First-principles data

## ZnGe3Sb2 (No. 51)
r²SCAN+rVV10 results
rigidity modulus: 34 GPa
Young's modulus E: 85 GPa

## V2Rh3O10 (No. 14)
r²SCAN+rVV10 results
density ρ: 6.24 g/cc
decomposition energy (negative if stable): 8 meV/atom
atomization energy per atom: 5.44 eV/atom
DOS(EF): 0.21 per eV per atom

## CaAs2Se4 (C2)
r²SCAN results
calculated energy gap: 1.28 eV

## Mn2O(PO4) (C2/c), (001) surface, another cut
r²SCAN results
remark: may be polar
surface energy per unit area: 1.76 J m-2

## Cr3O4 (No. 141)
r²SCANh results
remark: the magnetic order is undecided
max. atomic moment: 3.03 Bohr magnetons
saturation magnetisation μ_0M_s: 0.00 T
energy of the lowest non-ferromagnetic order relative to the ferromagnetic state: -35 meV per magnetic atom

## Ba2ReO3N (I4mm)
r²SCAN results
calculated energy gap: 0.00 eV

## MnCoCdLi3Rb3Se6 (No. 12)
r²SCAN+rVV10 results
magnetic moment: 0.00 μ_B/atom

## AlZn3As3 (No. 186)
r²SCAN+rVV10 results
volume per atom: 20.7 Å3/atom

## BaIr(PO4)2 (C2/m)
r²SCAN+rVV10 results
density ρ: 5.38 g/cc
decomposition energy (negative if stable): 39 meV/atom
atomization energy per atom: 5.60 eV/atom

## CoPtGa2O6 (Pna21)
r²SCAN+U results
max. atomic moment: 2.54 Bohr magnetons
saturation magnetisation μ_0M_s: 0.00 T
energy of the lowest non-ferromagnetic order relative to the ferromagnetic state: -2 meV per magnetic atom

## NiLu2O5 (No. 2)
r²SCAN+U results
calculated energy gap: 0.10 eV

## IrCo6 (No. 225)
r²SCAN results
volume per atom: 12.8 Å3/atom

## NbBi2O5 (No. 13)
r²SCAN+rVV10 results
density ρ: 8.26 g/cc
decomposition energy (negative if stable): 41 meV/atom
atomization energy per atom: 5.27 eV/atom
DOS(EF): 0.04 per eV per atom

## AuTa5C4 (No. 194)
PBEsol results
compression modulus: 286 GPa

## CrN (No. 187), non-spin-polarized
r²SCAN results
volume per atom: 7.9 Å3/atom
experimental value: CrN (Fm-3m): volume 8.92 Å³/atom (diffraction)

## HgZn4Se5 (P21)
r²SCAN+rVV10 results
magnetic moment: 0.00 μ_B/atom

## CrRhPt2 (P4/mmm), (111) surface
r²SCAN results
work function Φ: 5.03 eV

## Be3MgLiP3 (No. 160)
a learned potential, on a structure that the potential relaxed and DFT didn't results
volume after relaxation with a machine-learning interatomic potential instead of DFT: 13.39 Å3/atom
formation energy from a machine-learning potential on its own relaxed structure without DFT relaxation: -0.561 eV/atom
MLIP energy above competing phases (MLIP-relaxed structure, no DFT relaxation): 70 meV/atom

## In3FeCaO4 (No. 59)
r²SCAN results
calculated energy gap: 0.00 eV

## Sr3Nb2CS4 (P21/c)
r²SCAN results
ΔHf: -1.79 eV/atom

## Zn2Sr2SiN4 (No. 2)
r²SCAN results
ΔHf: -0.72 eV/atom

## Cu2Mn (No. 12)
r²SCAN results
ΔHf: -0.03 eV/atom

## LuIrO4 (C2/m)
r²SCAN results
volume per atom: 11.9 Å3/atom

## TiSrO2 (No. 129)
r²SCAN+U results
volume per atom: 14.7 Å3/atom